Calculated properties

formula  space group  functional  volume [Å³/atom]  measured
TaCo4Ga3  I4/mmm  r2SCAN meta-GGA  12.3  -
V3O4  I-43m  r2SCAN meta-GGA  10.5  -
Fe2NiSi6  Immm  r2SCAN meta-GGA  12.8  -
TiW6Re3  P4/mmm  GGA-PBEsol  15.3  -
Al2Ge7Se  I-4m2  r2SCAN+rVV10  23.1  -
Ag2AlBTe4  I-4  r2SCAN meta-GGA  27.5  -
ScAlO3  C2/m  r2SCAN+rVV10  11.2  ScAlO3 (Pnma): volume = 9.30 Å³/atom (283 K, diffraction)
LaAlTeO6  P-6c2  r2SCAN meta-GGA  12.9  -
Y3CuO6  P-1  r2SCAN+U  12.9  -
TiSi2-type TiGe2  -  r2SCAN meta-GGA  15.8  volume = 15.97 Å³/atom (diffraction)
La3Si6N11  P4bm  r2SCAN meta-GGA  12.6  volume = 12.59 Å³/atom (293 K, diffraction)
Ge5P12Se5  P2_1/m  r2SCAN+rVV10  23.9  -
Ta2Zn3Ga14Ge  R-3m  r2SCAN meta-GGA  16.6  -
Mg6Ti2VO5N4  P2/c  r2SCAN meta-GGA  9.4  -
CuAl2S4  Fd-3m  r2SCAN meta-GGA  17.3  -
Cd2BiSb  P2_12_12_1  r2SCAN+rVV10  30.0  -